r2SCAN gives Ta$_2$Se$_3$ (space group No. 11) a volume of 20.3 Å³ per atom. LDA gives InCu$_2$Ni$_2$Pd (space group No. 156) a volume of 12.5 Å³ per atom. AM05 gives hexagonal CdS (+2% biaxial strain in the (10-10) plane) a volume of 25.4 Å³ per atom. Measurements on unstrained CdS (P63mc) find a volume of 25.12 Å³/atom (diffraction). HSE06 predicts that Sn$_2$Ta (space group No. 181) has a volume of 20.4 Å³ per atom. Experiment gives Sn2Ta (Fddd) a volume of 22.04 Å³/atom (diffraction). PBEsol gives In$_3$Ni$_2$ (space group No. 164) (+1.2% uniaxial strain along [0001]) a volume of 17.4 Å³ per atom. In experiments on unstrained In3Ni2 (P-3m1), the volume is 17.65 Å³/atom (diffraction). rev-vdW-DF2 gives NiSb$_4$Te$_7$ (space group No. 164) (at 2 GPa) a volume of 28.4 Å³ per atom. HSE06 gives GaScRbF$_7$ (space group No. 38) (-2.4% uniaxial strain along [001]) a volume of 13.5 Å³ per atom. r2SCAN gives ordered MgSe$_{0.5}$S$_{0.5}$ (space group No. 26) a volume of 24.3 Å³ per atom. r2SCAN gives ordered BeGeP$_{1.5}$As$_{0.5}$ (space group No. 5) a volume of 18.0 Å³ per atom. CHGNet 0.3.0+D3(BJ) (machine-learned potential) predicts that Sr2NiPtO6 (space group P-3m1) has a volume of 12.9 Å³ per atom. PBEsol gives Y$_3$C$_2$ (space group No. 166) a volume of 20.6 Å³ per atom. r2SCAN predicts that ordered Cd$_{0.4}$Hg$_{0.4}$Zn$_{0.2}$Se (space group No. 119) (-1% uniaxial strain along [001]) has a volume of 27.8 Å³ per atom. EAM (force field) predicts that Al$_2$MoTi$_3$ (space group No. 164) (+0.75% uniaxial strain along [0001]) has a volume of 17.7 Å³ per atom. SOGGA gives Mn2Co3Al (space group P-3m1) a volume of 11.0 Å³ per atom. r2SCAN predicts that Y$_5$N (space group No. 166) (-0.75% uniaxial strain along [1-100]) has a volume of 26.8 Å³ per atom. PBEsol gives rock-salt ScP a volume of 18.1 Å³ per atom. As measured, ScP (Fm-3m) has a volume of 18.74 Å³/atom (diffraction). HSE06 gives ordered MgSn$_{0.5}$Si$_{0.5}$N$_2$ (space group No. 82) a volume of 12.1 Å³ per atom. r2SCAN gives pyrochlore Ta$_2$Ca$_2$O$_7$ (+1% uniaxial strain along [110]) a volume of 13.0 Å³ per atom. In experiments on unstrained Ta2Ca2O7 (Fd-3m), the volume is 12.67 Å³/atom (diffraction). PBEsol predicts that La2Ir3RhGe4 (space group P-4m2) has a volume of 18.3 Å³ per atom. r2SCAN predicts that Ga$_2$GdSb (space group No. 123) has a volume of 22.1 Å³ per atom. LDA gives MnCu5Sb (space group P4/mmm) a volume of 13.6 Å³ per atom. rev-vdW-DF2 gives Se$_3$Te$_2$ (space group No. 9) (+2.4% biaxial strain in the (001) plane) a volume of 36.0 Å³ per atom. PBEsol gives PbPt$_7$ (space group No. 225) (+2% biaxial strain in the (110) plane) a volume of 16.2 Å³ per atom. r²SCAN-L predicts that ZrB$_{12}$ (space group No. 225) has a volume of 7.8 Å³ per atom. As measured, it has a volume of 7.81 Å³/atom (140 K, diffraction).